According to GGA-PBE, NbSe2Br2 (space group C2/m) (+3.6% biaxial strain in the (001) plane, other dimensions held) has a computed band gap of 0.64 eV.
According to RPBE, zincblende beryllium oxide has a volume of 7.3 Å³/atom. In experiments on BeO (P63mc), the volume is 6.90 Å³/atom (diffraction).
According to DFT-LDA, AlAs (aluminum arsenide) (+2.4% uniaxial strain parallel to [001]) (remark: without LO-TO splitting) has a maximum zone-center phonon frequency (no LO-TO splitting) of 358 cm^-1. Experimentally, unstrained AlAs (zinc blende, F-43m) has a highest zone-centre phonon of 363 cm⁻¹ (Raman).
At the GGA-PBEsol level, a sheet of BiInS₃ (lattice fixed to that of BiInSe₃) shows a lowest zone-center optical phonon frequency (negative if imaginary) of 38.07 cm^-1.